The neutral Ge self-interstitial (Ge_i) in MgLa2Ni4Ge3 (P-4m2, no. 115) (30 atoms/cell) was studied in r2SCAN+SOC (remark: doubtful: a label or description may not fit the structure that was computed), where its density of states within about 0.4 eV of the Fermi energy equals 0.595 states/eV per atom.
Within MS-B86bl, ReSeTe (P-1) is found to have a reciprocal of the direction-averaged inverse hole effective mass of 0.596 mₑ.
Within PBEsol, the hexagonal YH3O3(0001) surface (P6_3/m, no. 176) (3.5 Å thick film) is found to have an ionisation energy of 5.8 eV.
Mn at the Cu position (MnCu) in MoCuAl4 (P4/mmm, no. 123) (1 out of 4) was studied in PBEsol+DMFT, where its long-time d-shell moment in the paramagnet (maximum over sites) equals 2.789 μB and its maximum short-time (τ = 0) d-shell moment equals 3.046 μB.
Within r2SCAN, ScSnO2 (R-3m, no. 166) is found to have a heat of formation of -2.7 eV/atom.
RuPtZnAl (F-43m, no. 216) was studied in TM, where its density of states within about 0.2 eV of the Fermi energy equals 0.294 states/eV per atom and its average v_F equals 7.782 10⁵ m/s.
Within HSE06, neutral antisite Ca on the Ba sublattice (CaBa) in Ba4Sr4Ca5 (P-1, no. 2) (26-atom simulation cell, with respect to the elemental phases) (remark: doubtful: it includes the strain energy of another functional's geometry) is found to have a formation energy E_f of 0.0 eV.
Within HSE06, Sc6RuTeSe (P-6, no. 174) is found to have a calculated band gap E_g of 0.0 eV.
Within r2SCAN, the Ca3Ga2Ge2(1 0 0) surface (Immm, no. 71) (10.1 Å thick film) is found to have an average nearest-neighbor distance ⟨d_NN⟩ of 2.760 angstrom, a height difference between the highest and lowest nuclei in the film of 8.479 angstrom and a shortest interatomic contact of 2.398 angstrom.
Within HSE06, a neutral missing Sn atom (VSn) (site 5 of 5) in Sn5Ge3Si4 (P3m1, no. 156) (36 atoms/cell) is found to have a calculated gap between the highest occupied and lowest unoccupied levels of 0.000 eV.
Within PET-OMAD-S (machine-learned potential), a neutral missing Cu atom (VCu) (site 3 of 3) in YZr2Cu9 (R-3m, no. 166) (36-atom simulation cell, with respect to the elemental phases) is found to have a formation energy E_f of 1.4 eV.
Within r2SCAN, Al at the In position (AlIn) (site 1 of 3) in In3NAsSb (Imm2, no. 44) (1 out of 15) is found to have a density of states within about 0.4 eV of the Fermi energy of 0.170 states/eV per atom.
Within HSE06, the (110) surface of HfTa4Ir5 (P4/mmm) (8.1 Å film) (remark: doubtful: it includes the strain energy of another functional's geometry) is found to have a surface formation energy of 2.9 J/m2.
Within PBEsol, the Rb2PBr5(1 0 0) surface (I4mm, no. 107) (15.4 Å thick film) is found to have a surface formation energy of 0.1 J/m2.
Within r2SCAN, cobalt metal (P6/mmm, no. 191) is found to have a volume per atom of 11 Å^3/atom. Measurements on Co (Fm-3m) find a volume of 11.13 Å³/atom (291 K, diffraction).
Within r2SCAN+SOC, Lu at the Sc position (LuSc) in Sc3C2 (R-3c, no. 167) (1 out of 18) (remark: doubtful: the cells may differ in a second way, such as a distortion that only some of them made, so their differences needn't come from the stated change) is found to have a density of states within about 0.4 eV of the Fermi energy of 0.591 states/eV per atom.